Task: estimate the PBE result for scandium bismuth iron oxide (ScBi$_{2}$FeO$_{6}$) (R3) (remark: doubtful).
Answer: harmonic average of the effective mass of holes over crystal directions 2.922 m0

Task: estimate the r²SCAN result for MgZnO2 (P3m1).
Answer: average volume per atom 12 Å³/atom

Task: estimate the PBEsol result for an ultrathin sheet of GeBi$_{2}$S$_{2}$Te$_{2}$ (in-plane uniaxial ε = +0.8%, ⊥ shortest lattice translation).
Answer: strain energy per atom 0.306 meV/atom and in-plane uniaxial stress (+ tensile, − compressive) 0.596 N/m

Q: What does HSE06 give for HfNF (F$\bar{4}$3m)?
A: The calculated electronic band gap is 5.4 eV.

Task: estimate the HSE06 result for a sheet of IrNbS4.
Answer: electron affinity χ 4.7 eV

Task: estimate the LDA result for MgIn$_{2}$SiO$_{6}$ (I4/m).
Answer: average volume per atom 10 Å³/atom

Q: What does r²SCAN give for spinel CdIn$_{2}$Se$_{4}$?
A: The G$_{Hill}$ is 18.66 GPa, the aggregate Young's modulus Y (VRH) is 50.79 GPa, the elastic stiffness constant C$_{11}$ is 71.86 GPa, the elastic stiffness constant C$_{12}$ is 55.27 GPa and the elastic stiffness constant C$_{44}$ is 31.83 GPa.

Q: What does PBE give for lithium aluminum oxide (LiAlO$_{2}$) (P4$_{1}$2$_{1}$2) (-0.8% equibiaxial strain in (001))?
A: The average volume per atom is 11 Å³/atom.
When unstrained LiAlO2 (P41212) is measured, the volume is 10.52 Å³/atom (diffraction).

Task: estimate the PET-OMat-S+D3(BJ) (machine-learned potential) result for Al$_{2}$AsSb (P3m1).
Answer: elastic stiffness constant C$_{44}$ 26.15 GPa, Poisson's ratio (Hill) 0.282, Vickers hardness H$_{V}$ from an empirical formula 4.753 GPa, speed of sound (longitudinal, polycrystalline) 5.081 km s⁻¹, transverse elastic wave velocity in the polycrystal 2.797 km s⁻¹ and Debye temperature derived from elastic moduli 313.9 K

Task: estimate the GW (G0W0 from PBE) result for rock-salt KCl (Fm$\bar{3}$m).
Answer: calculated min. direct gap 8.117 eV
Experiment gives it a band gap of 8.4 eV (direct).

Q: What does PBEsol give for CuAu-ordered InGaSb$_{2}$ (P$\bar{4}$m2) (-1% equibiaxial strain in (001))?
A: The a is 4.418 Å, the length of lattice vector c is 6.398 Å, the density is 5.691 g cm⁻³, the nearest-neighbor distance averaged over all atoms is 2.697 Å, the shortest Sb nearest-neighbour distance is 2.665 Å and the longest Sb–neighbour distance in the first coordination sphere is 2.793 Å.

Task: estimate the LDA result for titanium carbide (Ti$_{8}$C$_{5}$) (R$\bar{3}$m) (-0.75% equibiaxial strain in (0001)).
Answer: N(E) within ~0.4 eV of E$_{F}$ 0.514 states/eV per atom